Task: estimate the r²SCAN result for a film with its surfaces parallel to the (110) planes of AlN (aluminium nitride) (~11 Å thick, outermost Al replaced by Ga).
Answer: ionization energy 6.19 eV

Q: What does PBEsol give for a 2D sheet of BiSb<sub>3</sub>Se<sub>6</sub>?
A: The ionization energy is 5.50 eV.

Q: What does HSE06 give for the (0001) surface plane of β-germanium(IV) nitride (d<sub>slab</sub> = 7.8 Å)?
A: The ionization energy is 6.75 eV.

Task: estimate the LDA result for the (111) surface plane of vacancy-ordered double perovskite cesium hexachlorostannate(IV) [Fm-3m, no. 225] (d<sub>slab</sub> = 6.2 Å).
Answer: ionization energy 6.97 eV

Task: estimate the AM05 result for the (11-20) surface plane of rhombohedral ordered GaAs<sub>0.8</sub>Sb<sub>0.2</sub> [R3m, no. 160] (d<sub>slab</sub> = 8.3 Å).
Answer: ionization energy 4.75 eV

Task: estimate the LDA result for the (001) surface plane of orthorhombic Cs<sub>3</sub>HF<sub>2</sub> [Immm, no. 71] (d<sub>slab</sub> = 6.4 Å).
Answer: ionization energy 3.40 eV

Task: estimate the PBE0@PBE result for the (010) surface plane of orthorhombic ordered ZnS<sub>0.5</sub>Se<sub>0.5</sub> [Pmc2<sub>1</sub>, no. 26] (d<sub>slab</sub> = 6.8 Å).
Answer: ionization energy 6.79 eV

Task: estimate the PBEsol result for the (110) surface plane of cubic indium(III) nitride (d<sub>slab</sub> = 5.3 Å).
Answer: ionization energy 5.22 eV

Task: estimate the PBE+D3(BJ) result for a 2D sheet of 2H-WSSe [P6<sub>3</sub>mc, no. 186] (2-layer stack) (remark: doubtful).
Answer: ionization energy 4.29 eV

Q: What does PBE give for the (11-20) surface plane of rhombohedral CaZrSb<sub>2</sub> [R-3m, no. 166] (d<sub>slab</sub> = 4.2 Å)?
A: The ionization energy is 4.57 eV.

Task: estimate the PBEsol+D3(BJ) result for a 2D sheet of monoclinic Bi<sub>2</sub>InSbTe<sub>6</sub> [Pm, no. 6] (2-layer stack) (remark: doubtful).
Answer: ionization energy 5.16 eV

Q: What does PBEsol give for the (110) surface plane of cubic PbCl<sub>2</sub> (lead dichloride) [Fm-3m, no. 225] (d<sub>slab</sub> = 4.9 Å)?
A: The ionization energy is 6.82 eV.

Q: What does PBE give for the (11-20) surface plane of rhombohedral ordered Sc<sub>0.5</sub>Al<sub>0.5</sub>N [R-3m, no. 166] (d<sub>slab</sub> = 6.1 Å)?
A: The ionization energy is 3.86 eV.

Task: estimate the LDA result for a film with its surfaces parallel to the (110) planes of InP (indium(III) phosphide) (~12 Å thick, outermost P replaced by As).
Answer: ionization energy 5.12 eV

Task: estimate the PBEsol result for the (11-20) surface of rhombohedral BiAlO3 [R3c] (5.4 Å film).
Answer: ionization energy 5.17 eV

Task: estimate the PBE result for the (100) surface plane of orthorhombic WTiO<sub>4</sub> [Imm2, no. 44] (d<sub>slab</sub> = 4.0 Å).
Answer: ionization energy 4.52 eV

Q: What does PBEsol give for the (11-20) surface plane of trigonal ordered Mg<sub>0.5</sub>Zn<sub>0.5</sub>Te [P3m1, no. 156] (d<sub>slab</sub> = 4.4 Å)?
A: The ionization energy is 5.84 eV.

Q: What does r²SCAN give for a 2D sheet of monoclinic BiSbSeTe<sub>2</sub> [Pm, no. 6] (1L) (remark: doubtful)?
A: The ionization energy is 5.19 eV.

Experiment gives MoS2 (2H monolayer, P63/mmc) an ionisation energy of 6.02 eV (monolayer, UPS).
Task: estimate the LDA result for a 2D sheet of 3R-molybdenum(IV) sulfide (3-layer stack) (remark: doubtful).
Answer: ionization energy 5.49 eV

Task: estimate the PBE result for the (11-20) surface plane of trigonal Rb<sub>2</sub>LiFeF<sub>6</sub> [P-3m1, no. 164] (d<sub>slab</sub> = 6.1 Å).
Answer: ionization energy 5.79 eV

Q: What does PBEsol give for an ordered PbTe0.25S0.25Se0.5(100) slab [#139] (6.2 Å thick film)?
A: The ionization energy is 4.28 eV.

Task: estimate the RPBE result for a sheet of Hf3S5Te (remark: doubtful).
Answer: ionization energy 5.00 eV

Q: What does r²SCAN give for a 2D sheet of monoclinic SnGeS<sub>2</sub>Se<sub>2</sub> [Pm, no. 6] (2-layer stack) (remark: doubtful)?
A: The ionization energy is 6.42 eV.

When WS2 (R3m) is measured, the ionisation energy is 5.74 eV (film, 1 layer).
Q: What does r²SCAN give for a 2D sheet of 2H-tungsten disulphide (5-layer stack)?
A: The ionization energy is 5.33 eV.